DFT results

When Ca2V2O7 (calcium vanadium oxide) (space group P-1, No. 2) (+2% biaxial strain in the (001) plane, other dimensions held) is calculated with HSE06, the calculated band gap Eg is 4.5 eV. When unstrained Ca2V2O7 (P-1) is measured, the band gap is 2.67 eV (powder, UV-visible absorption edge).
We ran r2SCAN on Li2SiTe3 (space group Cc, No. 9) and found that its formation enthalpy is -0.6 eV atom⁻¹.
We ran PBEsol on Y2PtP (yttrium platinum phosphide) (space group Amm2, No. 38) and found that its softest optical mode frequency at q = 0 (negative if unstable) is 107.6 cm^-1, its electron-phonon coupling constant λ is 0.328 and its electron mean free path at 300 K is 6.950 nm.
We ran HSE12 on intermetallic Cu2Co (space group P-3m1, No. 164) (remark: doubtful) and found that its cell volume per atom is 13 Å3/atom.
We ran HSE06 on ordered PbS0.25Se0.75 (space group Pmmm, No. 47) (remark: doubtful) and found that its electron effective mass m* is 0.16 m₀.
When intermetallic YPt2Cu (space group I4/mmm, No. 139) is calculated with PBEsol, the bulk elastic modulus is 160 GPa.
When KNa4CuO2Se (space group P4/mmm, No. 123) (-3% uniaxial strain along [001]) is calculated with N12, the cell volume per atom is 20 Å3/atom.
When HgCd5S4Te2 (space group R3, No. 146) is calculated with HISS, the elastic modulus C13 is 37.76 GPa, the elastic modulus C33 is 91.63 GPa, the elastic modulus C44 is 15.21 GPa, the polycrystalline Poisson's ratio ν (Hill average) is 0.352, the isotropic aggregate VP is 3.724 km s⁻¹ and the shear sound speed (polycrystalline) is 1.782 km s⁻¹.